Calculated properties

- zinc-blende HgSe (#216), (001)-plane biaxial strain: +1.2%: PBEsol lowest ω$_{opt}$(Γ) (< 0 if imaginary) 120.5 cm-1
- SrPbHf2O6 (P4/mmm): MACE-MPA-0 (machine-learned potential) Hill shear modulus 90.25 GPa, Hill-averaged Young's modulus 229.7 GPa, elastic modulus C$_{11}$ 324.8 GPa, elastic modulus C$_{12}$ 92.88 GPa, elastic modulus C$_{13}$ 89.63 GPa, elastic modulus C$_{33}$ 320.0 GPa
- Ag2Se (P212121): r2SCAN a-axis length 4.450 Å, cell parameter along the b axis 7.067 Å, c 7.673 Å, mass per unit volume 8.113 g/cm³, average nearest-neighbour interatomic distance 2.657 Å, shortest Ag nearest-neighbour distance 2.648 Å; vs expt.: a = 4.336, b = 7.072, c = 7.779 Å (powder, 300 K, synchrotron XRD, on the paper's own axes), density = 8 g/cm³
- CdSnSi$_2$O$_7$ (#5), (001)-plane biaxial strain: +0.75%: PBE0@PBE calculated lowest direct bandgap 5.239 eV
- SC16 GaAs, at a pressure of 4 GPa: LDA mean atomic volume 19 A^3/atom; vs expt.: GaAs (F-43m) at ambient pressure: volume = 22.59 Å³/atom (diffraction)
- CaSc2Si2O8 (P-3c1), -2.4% biaxial strain in the (0001) plane: PBEsol calculated lowest direct bandgap 4.682 eV
- ZnSnAs$_2$ (#156): PBE a-axis length 4.192 Å, c 6.902 Å, mass per unit volume 5.280 g/cm³, average nearest-neighbour interatomic distance 2.545 Å, closest interatomic contact involving tin 2.611 Å; vs expt.: ZnSnAs2 (I-42d): density = 5.53 g/cm³ (298 K, pycnometry)
- BaSrHf2O6 (P4/mmm), P4/mmm order with 67% unlike pairs: PBEsol configurational energy relative to the ordered P4/mmm structure containing 33% unlike pairs 2.017 meV/atom
- Zn$_3$TeO$_6$ (#146), (0001)-plane biaxial strain: -3.6%: PBEsol (remark: doubtful) directionally averaged hole effective mass (harmonic mean) 1.688 m0, total energy per atom referenced to zero strain 31.59 meV/atom
- GeSiO4 (P2), -1% uniaxial strain along [001]: PET-OMAD-S (machine-learned potential) total energy per atom referenced to zero strain 0.211 meV/atom, σ (uniaxial, tension positive) -0.537 GPa
- TaAlCo$_6$ (#187): MACE-MPA-0 (machine-learned potential) elastic modulus C$_{44}$ 58.65 GPa, Poisson's ratio (Voigt–Reuss–Hill average) 0.351, isotropic aggregate V$_P$ 5.372 km s⁻¹, transverse sound velocity v$_t$ of the polycrystalline aggregate 2.575 km s⁻¹, Debye temperature Θ$_D$ from the average sound velocity 378.1 K
- CdHgZn$_2$Se$_4$ (#156), (0001)-plane biaxial strain: +2%: PBE0 calculated lowest direct bandgap 1.545 eV
- MnO2 (I4/m), spins ferromagnetic: r2SCAN (remark: doubtful) calculated band gap 1.6 eV; vs expt.: MnO2 (α, I4/m): band gap = 1.3 eV
- BaBiO3 (Pm-3m): vdW-DF2 mean atomic volume 19 A^3/atom; vs expt.: BaBiO3 (C2/m): volume = 16.51 Å³/atom (diffraction)
- PbTaNb$_2$O$_6$ (#38): LDA enthalpy of formation -2.3 eV atom⁻¹
- AgBiO$_2$ (#166): PBE lowest ω$_{opt}$(Γ) (< 0 if imaginary) 36.11 cm-1
- Sc$_2$InGaO$_6$ (#164): PBE enthalpy of formation -2.4 eV atom⁻¹
- cubic perovskite LaAlO$_3$, (001)-plane biaxial strain: -2%: PBE mean atomic volume 11 A^3/atom; vs expt.: unstrained LaAlO3 (Pm-3m): volume = 11.11 Å³/atom (diffraction)
- ScFeTa$_2$O$_8$ (#44): PBE mass per unit volume 6.915 g/cm³, average nearest-neighbour interatomic distance 1.991 Å, a-axis length 6.712 Å, cell parameter along the b axis 6.771 Å, c 6.242 Å, mean bond length between the Fe site and its 6 nearest neighbours 2.061 Å
- HfGeZrTiO$_8$ (#82), (001)-plane biaxial strain: +2.4%: PBEsol effective mass of electrons 2.55 m0
- α-KHF$_2$ (#140), under uniaxial strain of +1.5% in the [100] direction: GW (G0W0 from PBE) calculated lowest direct bandgap 10.97 eV
- MgGd$_2$Ge$_2$ (#127), under uniaxial strain of +1.5% in the [001] direction, other dimensions fixed: PBE magnetic moment 2.8 μB/atom
- CsCl-type RhMg (#221): SCAN (remark: doubtful) density of states within about 0.2 eV of the Fermi energy 0.499 states/eV per atom
- MgInAlO$_4$ (#74): r²SCAN+D3(BJ) effective mass of electrons 0.32 m0